[PBEsol] Na2FeGeS4 (C2), spins up-up-down: avg. NN distance rNN = 2.384 Å
[LDA] MnSbS2Br (No. 12), (001) biaxial strain, ε∥ = -3%, ε⊥ = 0: net magnetization = 1.0 μ_B/atom
[r2SCAN] CuAgGa2Se4 (Fmm2) (remark: doubtful: the gap is so narrow that the bands may be crossed or inverted): computed band-gap energy = 0.1 eV
[HSE06] Ag3NbSe2Te2 (No. 42): me* = 0.67 m_e
[r2SCAN] Cu2GeSe3 (No. 36), (010) in-plane biaxial strain of -0.5%: strain energy = 0.483 meV per atom, mean in-plane stress σ∥ (positive = tensile) = -0.620 GPa
[Tersoff (force field)] wurtzite ZnO (No. 186), (10-10) in-plane biaxial strain of +1.2%: volume = 12 Å³/atom; vs observed: unstrained ZnO (P63mc): volume 11.90 Å³/atom (293 K, diffraction)
[MS-B86bl] Pb3CdSe4 (P4/mmm), -3% uniaxial strain along [110]: average DOS within approximately ±0.2 eV of the Fermi level = 0.023 states/eV per atom
[PBEsol] Ca4Co3Ir3Pb2 (R-3m): volume = 19 Å³/atom
[rVV10] C8H10N2 (No. 14) (remark: without LO-TO splitting): top zone-centre optical mode = 3016 cm⁻¹
[rVV10] C3S8 (No. 2) (remark: without LO-TO splitting): top zone-centre optical mode = 1392 cm⁻¹
[HSE06] HfZrMo4O16 (C2/m): computed band-gap energy = 4.2 eV
[MACE-MPA-0 (machine-learned potential)] HfAlS2 (No. 166): shear modulus (VRH average) = 36.53 GPa, polycrystalline Young's modulus (Hill) = 84.33 GPa, single-crystal elastic constant C11 = 119.6 GPa, single-crystal elastic constant C12 = 35.72 GPa, single-crystal elastic constant C13 = -17.98 GPa, single-crystal elastic constant C33 = 130.9 GPa
[HSE06] Ti2SiMoC4 (No. 12): computed band-gap energy = 0.0 eV
[PBEsol+D3(BJ)+SOC] Kr (No. 225), (111) in-plane biaxial strain of +1%: me* = 0.53 m_e; vs observed: unstrained Kr (solid, Fm-3m): electron mass 0.5 m_e (from Wannier series of methyl iodide impurity, impurity absorption spectra)
[LDA] Rb3NiH6 (Fm-3m): compression modulus = 25 GPa
[LDA] CoRh3Bi4S4 (No. 146) (remark: doubtful: it includes the strain energy of another functional's geometry): ΔEf = -0.5 eV atom⁻¹